Compound, Space group, Theory, Volume [Å³/atom], experiment
Ga2S3 (digallium trisulfide), Cm, DFT (PBEsol), 23.5, "Ga2S3 (Cc): volume = 21.34 Å³/atom (294 K, diffraction)"
K2PtSb2, Cmcm, DFT (PBEsol), 31.9, -
HfMoZr2Se8, C2/m, rev-vdW-DF2, 23.4, -
W2O3, R-3c, DFT (r2SCAN), 10.7, -
LiNbCoAl, F-43m, DFT (PBEsol), 12.8, -
Al2In3NAs3Sb, Cm, DFT (r2SCAN), 24.0, -
BaCa3Ge2, Pmc21, hybrid DFT (HSE06), 31.2, -
VTaO4, P21/c, PET-OMat-S (machine-learned potential), 11.6, -
CdHg2Zn3Te6, P31m, Stillinger-Weber (force field), 30.9, -
Pd2Au2Ag3, C2/m, PET-OMAD-S (machine-learned potential), 16.0, -
Co2AlSiGe2, P-4m2, PET-OMat-S (machine-learned potential), 14.5, -
DyAgSn, P63mc, DFT (PBEsol), 23.2, -
Hg2InSe, C2/m, PET-MAD-S 1.6+D3(BJ) (machine-learned potential), 27.7, -
K2BiSbS2Se2, Cm, DFT (PBEsol), 27.6, -
Ti4VFe5, P4/mmm, DFT (PBEsol), 12.2, -
La5P4Sb, C2/m, MACE-MPA-0 (machine-learned potential), 29.1, -
TaMoRuCo2Rh3, Pm, SOGGA, 13.1, -
Ta2Rh3, Fdd2, PET-OMat-S (machine-learned potential), 15.7, -
Zr5TiSn2, Pm, BEEF-vdW, 21.9, -
TiMo3, Immm, EAM (force field), 16.0, -
In8Bi7P, Imm2, DFT (PBEsol), 38.3, -
YHfIr2, Immm, HSE12s, 18.4, -
TlAg3Al2F10, Pmm2, rev-vdW-DF2, 15.8, -
Ba2WO3F4, Cc, DFT (PBEsol), 15.4, volume = 15.59 Å³/atom (diffraction)
NpSeO5, P21/m, r²SCAN+D3(BJ), 14.8, "volume = 15.07 Å³/atom (296 K, diffraction)"
Ga3PAs2, Cmc21, DFT (r2SCAN), 21.9, -
HfGeSi2O8, Cmm2, SevenNet-0 (machine-learned potential), 9.6, -
Ta3W2Mo, P4/mmm, DFT (r2SCAN), 16.8, -
TlMnSbI6, P312, hybrid DFT (HSE06), 43.8, -
Al3BAs4, Cm, DFT (PBEsol), 20.4, -
Ca2AgSbS4, P2/m, hybrid DFT (HSE06), 22.4, -
TiW4, I4/m, PET-MAD-S 1.6 (machine-learned potential), 16.0, -